Simulation summary

We ran a learned potential, which relaxed it where DFT didn't on LiCaAlO6H6 [R3] and found that its MLIP equilibrium volume V0 is 7.99 A^3/atom, its energy of formation from structural optimisation using only a machine-learning force field is -1.958 eV/atom and its MLIP hull distance at the MLIP-optimized geometry is 25 meV atom⁻¹.
When Cl11K7Rb2 [P2/m] is calculated with r²SCAN+rVV10, the formation energy is -2.0 eV/atom.
When Co2Fe2La4O11 [Pm] is calculated with r2SCAN, the volume per atom is 13 A^3/atom.
When PbHfBr6 [P-31c] is calculated with HSE06, the theoretical energy gap is 3.1 eV.
When CoK5O2Te [P4/mmm] is calculated with a test of r²SCAN+rVV10's magnetic order (no splitting calculated), the HSE06 mean altermagnetic band splitting is 0.000 eV.
When Cl3KNi [Pm-3m] is calculated with r²SCAN+rVV10, the magnetization M is 0.0 Bohr magnetons per atom.
When GdCoAl [R-3m] is calculated with r2SCAN, the volume per atom is 18 A^3/atom.
We ran diffusion Monte Carlo on cohesion (with LDA's fixed nodes) on As2Be2Mg [P-3m1] and found that its atomisation energy per atom calculated with diffusion QMC is 3.25 eV/atom.
We ran r2SCAN on NaO4V2 [Cmcm] (nonmagnetic calculation) and found that its volume per atom is 10 A^3/atom. When NaO4V2 (C2/c) is measured, the volume is 11.58 Å³/atom (293 K, diffraction).
When AsNiTi [P-62m] is calculated with r2SCAN, the theoretical density is 7.33 g/cm3, the energy relative to competing phases is 22 meV atom⁻¹, the E_coh is 4.87 eV/atom and the electronic DOS g(EF) is 0.17 per eV per atom.
We ran PBE on ClHf [R-3m] and found that its magnetization M is 0.0 Bohr magnetons per atom.
When AuCuI4 [P42/mcm] is calculated with r²SCAN+rVV10, the magnetization M is 0.0 Bohr magnetons per atom.
When CdP4 [P21/c] is calculated with r2SCAN, the magnetization M is 0.0 Bohr magnetons per atom.
When CrB-type GeSr is calculated with r2SCAN, the modulus of rigidity (G) is 31 GPa and the modulus of elasticity in tension is 74 GPa.
When Tl-1212 Ba2Cu2O7TlY is calculated with r2SCAN, the formation energy is -2.1 eV/atom.
When Cl6MoNa3 [P-31c] is calculated with PBE, the theoretical density is 2.41 g/cm3, the energy relative to competing phases is 10 meV atom⁻¹ and the E_coh is 3.29 eV/atom.
We ran r2SCAN on CrO7V2 [P-1] and found that its volume per atom is 16 A^3/atom.
We ran r2SCAN on AlCa2Ge2Li [P3m1] and found that its magnetization M is 0.0 Bohr magnetons per atom.
We ran HSEsol on Al2BaTe4 [I422] and found that its volume per atom is 34 A^3/atom. In the lab, Al2BaTe4 (P4/nbm) shows a volume of 34.77 Å³/atom (diffraction).
When inverse spinel Zn2SnO4 [Imma] is calculated with r2SCAN, the electronic dielectric permittivity εel (r2SCAN meta-GGA) is 4.08. Measurements on Zn2SnO4 (Fd-3m) find an electronic permittivity of 4.13 (film, optical reflectance).
We ran r²SCANh on NbO3Tl [P4mm] and found that its magnetization M is 0.0 Bohr magnetons per atom.
We ran r2SCAN on BNi3Pt [Pm-3m] and found that its modulus of rigidity (G) is 61 GPa and its modulus of elasticity in tension is 167 GPa.
When AlB2CoO6 [R-3] is calculated with r²SCAN+U, the formation energy is -2.5 eV/atom.
We ran r2SCAN on BeGe3Nb2Zr3 [P63/mcm] and found that its volume per atom is 17 A^3/atom.
We ran r2SCAN on AgP3Sr2Zn2 [P-3m1] and found that its magnetization M is 0.0 Bohr magnetons per atom.
We ran r2SCAN on cubic NiS2 and found that its bulk modulus B is 94 GPa. As measured, it has a bulk modulus of 109 GPa (vaesite, isothermal, linear P-V fit to 4 GPa, static compression).
When H7K4O18P4Ru2 [P21/c] is calculated with r²SCAN+rVV10, the theoretical energy gap is 0.5 eV.
When B3Co4P [P21/m] is calculated with r2SCAN, the theoretical density is 7.16 g/cm3, the E_coh is 5.39 eV/atom and the electronic DOS g(EF) is 0.242 per eV per atom.
We ran r²SCAN+D4 on AsI3S24 [R3m] and found that its magnetization M is 0.0 Bohr magnetons per atom.
We ran r2SCAN on AlAsO4 [Pbcn] and found that its bulk modulus B is 251 GPa. Measurements on AlAsO4 (trigonal, P3121) find a bulk modulus of 36 GPa.
When LiF·H2O [P2] is calculated with r²SCAN+rVV10, the theoretical energy gap is 7.0 eV.
When AsBaCaH [P-6m2] is calculated with G0W0 with the Wannier-Mott model (from r²SCAN) (remark: with the Wannier-Mott model standing in for that equation), the theoretical optical bandgap at the G0W0/BSE level is 2.25 eV.